- BeCd2S2Se (space group P3m1, no. 156): PET-OMat-S (machine-learned potential) modulus of rigidity (Hill average) 21.86 GPa, Young's modulus (Voigt–Reuss–Hill average) 58.13 GPa, stiffness matrix element C11 82.48 GPa, stiffness matrix element C12 39.11 GPa, stiffness matrix element C13 38.71 GPa, stiffness matrix element C33 119.8 GPa
- ZnAl2O4 (space group Fd-3m), on the lattice of ZnGa2O4: r2SCAN theoretical Eg 4.03 eV
- MgMn2Te3 (space group P-3m1), on the lattice of CdMn2Te3: HSEsol theoretical Eg 1.53 eV
- TaGe2 (space group I4/mmm, no. 139), under uniaxial strain of +3% in the [100] direction, other dimensions fixed: LDA electronic DOS in a window of about ±0.2 eV centered on the Fermi energy 0.276 states/eV per atom, Fermi-surface average of vF 7.857 10⁵ m/s, E_strained − E_unstrained 11.47 meV atom⁻¹, uniaxial normal stress (compression negative) 7.663 GPa
- Zn2SSe (space group P3m1, no. 156), biaxially strained by +1% in the (0001) plane: r2SCAN cell volume per atom 21.3 Å^3/atom
- Mg7MnAs4 (space group P-42m), at 3 GPa: PBE cell volume per atom 21.5 Å^3/atom
- HfTaC2 (space group P4/mmm, no. 123): r2SCAN electronic DOS in a window of about ±0.2 eV centered on the Fermi energy 0.251 states/eV per atom, Fermi-surface average of vF 8.508 10⁵ m/s
- HfSnS2Se2 (space group P3m1, no. 156), biaxially strained by +3% in the (0001) plane: GW (G₀W₀@PBE) theoretical Eg 1.19 eV
- wurtzite AlP: GFN1-xTB (tight binding) cell volume per atom 21.5 Å^3/atom
- Sn5Si3 (space group P3m1), -1.5% biaxial strain in the (0001) plane: PBEsol perpendicular strain ε⊥ along the (0001) normal 0.888 %
- BaCrO2 (space group P4/mmm, no. 123), fixed SrCrO2 cell: PBE average distance from each atom to its closest neighbor 2.152 Å, mean bond length between the Ba site and its 8 nearest neighbours 2.641 Å
- GeSb2Te4 (space group I-4m2, no. 119), external pressure of 3 GPa: PET-OMAD-S (machine-learned potential) cell volume per atom 28.8 Å^3/atom
- KLaSn2O6 (space group P4/mmm, no. 123), biaxially strained by +2% in the (001) plane: r2SCAN perpendicular strain ε⊥ along the (001) normal -1.134 %
- ZrSn3S8 (space group R-3m, no. 166), biaxially strained by +3% in the (0001) plane: PBEsol perpendicular strain ε⊥ along the (0001) normal -1.427 %
- Pt3NiGe2Si2 (space group Pm, no. 6), sheared by +4.5% between the [010] and [100] axes: WC electronic DOS in a window of about ±0.2 eV centered on the Fermi energy 0.285 states/eV per atom
- K2NiF4 (space group I4/mmm): PBEsol a-axis length 4.005 Å, length of lattice vector c 12.94 Å, crystal density 3.407 g/cm^3, average distance from each atom to its closest neighbor 2.172 Å [experiment: a = 3.994, c = 13.04 Å (K2NiF4 type, 80 K)]
- Ta4FeGe3 (space group I4/mcm, no. 140): PBE cell volume per atom 15.9 Å^3/atom
- Ge3Si3N8 (space group C2, no. 5), biaxially strained by +1.2% in the (010) plane: PBE0@PBE theoretical Eg 4.81 eV
- SrCaTiO4 (space group I4mm, no. 107), -3% equibiaxial strain in (001), other strain components zero: RPBE (remark: doubtful) effective mass of electrons 0.57 m₀
- SnGe3O8 (space group P2, no. 3), +2% [001] uniaxial strain: optB88-vdW effective mass of electrons 0.16 m₀
- La2In (space group P63/mmc, no. 194), +3% equibiaxial strain in (0001), other strain components zero: r2SCAN electronic DOS in a window of about ±0.2 eV centered on the Fermi energy 1.440 states/eV per atom, E_strained − E_unstrained 18.59 meV atom⁻¹, avg. in-plane stress (+ = tension) 2.825 GPa
- wurtzite InSb (space group P63mc): B3PW91 (remark: doubtful: the run may have ended in a false, metastable or unconverged electronic or spin state) theoretical Eg 0.37 eV [experiment: InSb (zinc blende, F-43m): band gap 0.17 eV (300 K, FTIR transmittance)]
- rock-salt SrS (space group Fm-3m): rSCAN cell volume per atom 27.5 Å^3/atom [experiment: volume 27.26 Å³/atom (diffraction)]
- Mg2CdZnO4 (space group R-3m, no. 166): PBEsol cell volume per atom 10.3 Å^3/atom